formula; space group; case; theory; remark; result; measured
trigonal Mo2 Nb2 S1 Se7; #156; +1.6% strain along [11̄00], no Poisson relaxation; PBE+D3(BJ); -; theoretical band gap 0.00 eV; -
orthorhombic Ba1 Hf1 Nb1 O6 Sr1; #47; -; DFT-LDA; -; theoretical band gap 0.00 eV; -
B2NSb; P3m1; -; DFT (r2SCAN); -; mean atomic volume 12.1 A^3/atom; -
Al4P3As; R3m; -3% uniaxial strain along [1-100], other dimensions held; DFT (PBE); -; "harmonic average of the effective mass of holes over crystal directions 0.339 m_e; energy relative to the unstrained structure 9.347 meV per atom; longitudinal stress in uniaxial tension (+) or compression (−) -4.636 GPa"; -
hexagonal B2 Si1 Ti3; #194; -; DFT (PBEsol); -; density of states N(E) averaged over approximately E_F ± 0.4 eV 0.562 states/eV per atom; -
orthorhombic Ba3 O9 Sn1 Ti2; #38; -; DFT (PBE); -; theoretical band gap 2.32 eV; -
Li2Al; Cmcm; -; PET-OMat-S (machine-learned potential); -; incompressibility 31 GPa; -
Al3Ta3N8; Pm; -; HSE06@PBE; -; theoretical band gap 3.24 eV; -
CrB-type SrSi; Cmcm; +2.4% biaxial strain in the (100) plane; DFT (r2SCAN); -; density of states N(E) averaged over approximately E_F ± 0.2 eV 0.310 states/eV per atom; -
monoclinic Cd1 Li2 O4 Si1; #12; -; DFT (PBEsol); -; electron effective mass m* 0.44 m_e; -
trigonal Mn1 Te2 Zn1; #164; -; PET-OMat-S (machine-learned potential); not the ground state; enthalpy of formation -0.14 eV/atom; -
monoclinic Al4 Ga1 N6 Y1; #8; at the lattice parameters of ScGaAl₄N₆; DFT (PBEsol); doubtful; harmonic average of the effective mass of holes over crystal directions 2.934 m_e; -
Cd2SnGeO6; R3; on the lattice of Cu2SnGeO6; PET-OMat-S (machine-learned potential); -; min. optical phonon freq. at Γ (imag. as negative) 79.03 cm^-1; -
molybdenum disulfide; -; ultrathin sheet, uniaxial strain ε_yy = +0.8%, y in-plane and ⊥ shortest lattice vector; DFT-LDA; without LO-TO splitting; maximum zone-center phonon frequency (no LO-TO splitting) 475 cm^-1; -
wurtzite SiGe; -; -; DFT (PBE); without LO-TO splitting; maximum zone-center phonon frequency (no LO-TO splitting) 399 cm^-1; Si0.5Ge0.5 (diamond-type random alloy, Fd-3m): highest zone-centre phonon = 490 cm⁻¹ (film, 300 K, Raman scattering)
Na2LiNbO4; P-6m2; -; MACE-MPA-0 (machine-learned potential); -; mean atomic volume 12.9 A^3/atom; -